Computed values

1. Zn3S2Se (Cm): PBEsol enthalpy of formation -0.77 eV atom⁻¹
2. W₃AlMo₂N₆ (Cm): AM05 (remark: doubtful: it includes the strain energy of another functional's geometry) enthalpy of formation -0.66 eV atom⁻¹
3. ordered Cs₀.₅Li₀.₅Cl (P4/nmm): PET-OMat-S (machine-learned potential) enthalpy of formation -2.05 eV atom⁻¹
4. Rb3AgAu2C6N6 (P-1): MS2 (remark: doubtful: it includes the strain energy of another functional's geometry) enthalpy of formation -0.02 eV atom⁻¹
5. HfZrSeS₂O₃, isolated sheet: PBE enthalpy of formation -1.72 eV atom⁻¹
6. Ge4TeSe3, sheet: LDA enthalpy of formation -0.05 eV atom⁻¹
7. Pd2PtNi12 (C2/m): PBEsol (remark: doubtful: it includes the strain energy of another functional's geometry) enthalpy of formation 0.08 eV atom⁻¹
8. ScInAlGaO₆ (R3): PBEsol enthalpy of formation -2.56 eV atom⁻¹
9. In4Sn3Pb (I-42m): MACE-MPA-0 (machine-learned potential) enthalpy of formation 0.06 eV atom⁻¹
10. PbZrBr6 (P312), sheet, 1 layer: LDA (remark: doubtful: it includes the strain energy of another functional's geometry) enthalpy of formation -1.48 eV atom⁻¹
11. ordered In₀.₅Ga₀.₅As (Cm): PBEsol enthalpy of formation -0.24 eV atom⁻¹
12. 9R-zinc sulfide: optB88-vdW (remark: doubtful: it includes the strain energy of another functional's geometry) enthalpy of formation -0.92 eV atom⁻¹; vs lab value: ZnS (β, F-43m): formation enthalpy -203 kJ/mol
13. ordered Sn₀.₂₅Si₀.₂₅Ge₀.₅O₂ (Pmmm): PBE enthalpy of formation -1.60 eV atom⁻¹
14. In2NSb (R3m): PBEsol enthalpy of formation 0.28 eV atom⁻¹
15. CoAl3 (Pm-3m): PET-OMat-S (machine-learned potential) enthalpy of formation -0.22 eV atom⁻¹; vs lab value: CoAl3 (phase not stated): formation enthalpy -36.4 kcal/mol (298 K)
16. low-temperature Ni₃Sn₂: PET-OMat-S (machine-learned potential) enthalpy of formation -0.26 eV atom⁻¹; vs lab value: Ni3Sn2 (γ): formation enthalpy -192.3 kJ/mol
17. TiMoN₂ (P3̄m1): PBEsol (remark: doubtful: it includes the strain energy of another functional's geometry) enthalpy of formation -1.24 eV atom⁻¹
18. rock-salt ZrN (Fm-3m): PBEsol enthalpy of formation -1.97 eV atom⁻¹; vs lab value: formation enthalpy -368.4 kJ/mol (B1)
19. Sc2TaNbO8 (P1): LDA enthalpy of formation -3.63 eV atom⁻¹
20. ordered LiGaSe₁.₅S₀.₅ (Cm): PBEsol enthalpy of formation -0.78 eV atom⁻¹
21. Ca2PbO4 (Pbam): PBEsol enthalpy of formation -2.29 eV atom⁻¹
22. CoNi2Cl5Br (Cm): vdW-DF2 enthalpy of formation -0.91 eV atom⁻¹
23. YIn₃Al₄O₁₂ (R3): PBEsol enthalpy of formation -2.55 eV atom⁻¹
24. K₂AgInCl₆ (Fm3̄m): LDA enthalpy of formation -1.68 eV atom⁻¹
25. NaTaO₃ (sodium tantalate) (R3̄): r2SCAN enthalpy of formation -2.87 eV atom⁻¹; vs lab value: NaTaO3 (orthorhombic perovskite, Pnma): formation enthalpy -1378 kJ/mol (powder, 298 K, oxide melt solution calorimetry with thermochemical cycle)
26. In2CTe (R3m): r2SCAN (remark: doubtful: it includes the strain energy of another functional's geometry) enthalpy of formation 0.36 eV atom⁻¹
27. ordered In₂.₅Ga₀.₅AsN₂ (Cm): MACE-MPA-0 (machine-learned potential) enthalpy of formation 0.00 eV atom⁻¹
28. 2H-tantalum disulfide (P6₃/mmc): PBE (remark: doubtful: it includes the strain energy of another functional's geometry) enthalpy of formation -1.09 eV atom⁻¹; vs lab value: formation enthalpy -354 kJ/mol (powder, Kubaschewski's thermochemical tables)
29. ordered Cs₆OBr₂.₅Cl₁.₅ (R32): PBEsol enthalpy of formation -1.73 eV atom⁻¹
30. 3R-niobium disulfide (R3m), isolated sheet, 1-layer slab: LDA (remark: doubtful: it includes the strain energy of another functional's geometry) enthalpy of formation -1.14 eV atom⁻¹
31. ordered NiGe₀.₅Si₀.₅ (Pmc2₁): PBE enthalpy of formation -0.39 eV atom⁻¹
32. Ti₃Pt₃GeSi₂ (P6̄2m): PBEsol enthalpy of formation -0.95 eV atom⁻¹